crystal; symmetry; system; functional; remark; result; experimental value
(BF3)(CF4)2(ClO2F); P1; (010) surface; r²SCAN+rVV10; -; surface energy per unit area 0.09 J/m^2; -
LiVO3; C2/c; -; DFT (r2SCAN); -; "mass per unit volume 2.73 g cm⁻³; energy relative to competing phases -7 meV per atom; cohesion energy 5.48 eV per atom"; density 3.0005 g/cm³ (monoclinic)
LiAgF4; #15; -; DFT (r2SCAN); -; "mass per unit volume 4.42 g cm⁻³; energy relative to competing phases -47 meV per atom; cohesion energy 3.22 eV per atom"; -
epsilon-In2S3; -; -; r²SCAN+rVV10; -; bulk elastic modulus 86 GPa; In2S3 (I41/amd): bulk modulus 57 GPa (powder, 300 K, synchrotron X-ray diffraction in a diamond anvil cell)
HgIn2Te3Se; #1; -; G0W0 with spin-orbit coupling; -; theoretical VBM–CBM gap 1.22 eV; -
Ni4Ge5Te3; #2; gap: HSE06, wavelength: 365, period: 100, width: 30, height: 150; Meep, on r²SCAN; -; "wire grid polarizer contrast ratio at 365 nm 34.5 dB; wire grid polarizer transmission (365 nm) 68 %"; -
MgAl2S4; #227; -; DFT (r2SCAN); -; volume per atom 18.9 Å³ per atom; MgAl2S4 (Pnma): volume 19.10 Å³/atom (diffraction)
MgGa2SiAs4; #31; -; hybrid DFT (HSE06); -; theoretical VBM–CBM gap 1.61 eV; -
K3Ni2O4; #63; temperature: 300; Boltzmann equation in r²SCAN+U; without scattering by spins; "average lattice thermal conductivity at 300 K (r2SCAN+U) 2.78 W m-1 K-1; smallest principal value of the lattice thermal conductivity tensor at 300 K from the Boltzmann transport equation with r²SCAN+U 1.62 W m-1 K-1; κ_lat anisotropy ratio (max/min) at 300 K from BTE calculations using r2SCAN with a Hubbard U correction 2.76"; -
4H-BaRuO3; P63/mmc; -; DFT (r2SCAN); -; "avg. imaginary dielectric constant from band-to-band transitions (800–2500 nm) 9.5; average 700–1350 nm optical absorption per particle volume for a small spherical nanoparticle in water 15.1 μm² per μm³; average 400–700 nm optical absorption per particle volume for a small spherical nanoparticle in water 7.3 μm² per μm³"; -
MgS2 (1 0 0); #205; -; DFT (r2SCAN); -; VBM depth below vacuum 5.83 eV; -
AlV6S12; #44; -; DFT (r2SCAN); -; total magnetic moment per atom 0.47 μ_B/atom; -
MgPtS3; #148; -; r²SCAN+rVV10; -; ΔEf -0.81 eV per atom; -
ThSnNSeI; #129; -; hybrid DFT (HSE06); -; theoretical VBM–CBM gap 1.17 eV; -
CdAs2; I4122; temperature: 900, bands: hse06, carriers: electrons, doping: 19; strained cells' levels (r²SCAN, without spin-orbit coupling); -; deformation potential Ξ of the conduction band 3.8 eV; -
MgGa2N2; #166; -; hybrid DFT (HSE06); -; "theoretical smallest direct gap 2.76 eV; bandgap calculated with spin–orbit coupling (SOC) 2.35 eV"; -
Cu5Al9TiS20 (2 0 -3); #8; -; DFT (r2SCAN); -; surface energy per unit area 0.62 J/m^2; -
SiBC2; #115; -; G0W0 from r²SCAN; -; "inelastic mean free path of electrons at 5 eV from one-shot GW 7.7 nm; G0W0 hole lifetime at 2 eV 2.7 fs; inelastic mean free path (IMFP) of 2 eV holes from G₀W₀ 2.1 nm"; -
SnBiPSe (10-17); #160; -; DFT (r2SCAN); -; surface energy per unit area 0.33 J/m^2; -
Ag2MgTe2; #43; carriers: both; hybrid DFT (HSE06); -; "smallest HSE06 direct gap between the first and second conduction bands near the band edge (up to 5 eV) 0.31 eV; HSE06 hole effective mass along the lightest direction 0.28 m_0; maximum effective mass of holes over all directions with the HSE06 hybrid functional 0.71 m_0; assured DOS mass md* for holes from HSE06 0.46 m_0; p-type Fermi surface complexity factor calculated with the HSE06 hybrid functional 1.0; assured HSE06 complexity factor for holes 1.0"; -
ZnNiP2O7; #14; -; r²SCAN+U; without scattering by spins; "κL along a at 300 K (BTE, r2SCAN+U) 4.05 W m-1 K-1; r2SCAN+U phonon thermal conductivity in the b direction at 300 K from the Boltzmann transport equation 3.13 W m-1 K-1; lattice thermal conductivity along the c axis at 300 K (BTE, r2SCAN+U) 3.96 W m-1 K-1; lattice thermal conductivity along the most conductive direction at 300 K (BTE, r2SCAN+U) 4.49 W m-1 K-1; average lattice thermal conductivity of the isotopically pure crystal at 300 K (BTE, r2SCAN+U) 3.52 W m-1 K-1"; -
irarsite (IrAsS); #198; -; hybrid DFT (HSE06); -; theoretical VBM–CBM gap 2.45 eV; -
BiSbS3; #62; -; r²SCAN+rVV10; -; volume per atom 24.8 Å³ per atom; -
Bi7Pt10O24; P1; -; r²SCAN, intrinsic part, bands filled at 300 K; -; "spin Hall conductivity (r2SCAN) 297 ħ/e S/cm; σSH (r2SCAN, spin ∥ spin current) 338 ħ/e S/cm"; -